dicopper tin trisulfide in Cc, -3.6% strain along the [010] axis, no transverse cell relaxation
functional: GGA-PBEsol
mean nearest-neighbor separation: 2.267 Å
min. Sn–1NN distance: 2.389 Å
distance from Sn to its farthest first-shell neighbor: 2.496 Å

lutetium pyrosilicate in C2/m
functional: GGA-PBEsol
average volume per atom: 12.6 Å^3/atom
experiment: volume = 12.51 Å³/atom (293 K, diffraction)

tantalum titanium carbide TaTi4C5 in I4/mmm, (100) in-plane biaxial strain of -0.8%
functional: GGA-PBE
lattice constant c: 21.62 Å
density: 6.968 g cm⁻³
mean nearest-neighbor separation: 2.137 Å
min. Ti–1NN distance: 2.108 Å
distance from Ti to its farthest first-shell neighbor: 2.223 Å
εzz (z normal to the (100) plane): 0.437 %

wurtzite zinc sulfide
functional: LDA
ΔEf: -0.94 eV atom⁻¹
experiment: ZnS (F-43m): formation enthalpy = -206.1 kJ/mol, or -1.068 eV/atom

GaP in P63/mmc
functional: GFN1-xTB (tight binding)
compression modulus: 77 GPa
experiment: GaP (zincblende, F-43m): bulk modulus = 88.7 GPa

AgCu2Sn intermetallic in P-6m2, (0001) in-plane biaxial strain of +0.8%
functional: r²SCAN
average volume per atom: 17.9 Å^3/atom

matlockite (PbFCl) in P4/nmm, at 4 GPa
functional: GGA-PBEsol
hole eff. mass (directional harmonic avg.): 0.820 m0
temperature of fusion (T_fus): 1114 K
experiment: PbFCl (PbFCl type, P4/nmm) at ambient pressure: melting point = 874 K

ordered In0.75Ga0.25Sb0.5As0.5 in R3m
functional: SevenNet-l3i5 (machine-learned potential)
average volume per atom: 31.5 Å^3/atom

ordered Hf0.5Ti0.5Si2 in Amm2, [010], [100] shear strain component = +3.6%
functional: r2SCAN+rVV10
average DOS within approximately ±0.2 eV of the Fermi level: 0.221 states/eV per atom

MnNi2Co intermetallic in P3m1
functional: PET-OMat-S (machine-learned potential)
remark: without LO-TO splitting
top zone-centre optical mode: 280 cm⁻¹

LiRhCuBi in F-43m
functional: GGA-PBE
average volume per atom: 16.6 Å^3/atom

calcium mercury arsenide CaHgAs in P6_3/mmc
functional: HSEsol
computed energy band gap: 0.00 eV

ordered MgSe0.25Te0.75 in P3m1, (0001) in-plane biaxial strain of +1%
functional: GGA-PBE
remark: without LO-TO splitting
top zone-centre optical mode: 290 cm⁻¹

ordered Ga0.5Al0.5N in P3m1, +3.6% strain along the [1-100] axis, no transverse cell relaxation
functional: GGA-PBE
computed Eg^dir: 2.292 eV

ordered Sn0.75Ge0.25S0.25Se1.75, isolated sheet, biaxial in-plane strain ε = -1%
functional: PBE+D3(BJ)
remark: doubtful
electron affinity χ: 5.48 eV

Ge2BiSbTe5 in R3m
functional: MACE-MPA-0 (machine-learned potential)
remark: doubtful: it includes the strain energy of another functional's geometry
ΔEf: -0.16 eV atom⁻¹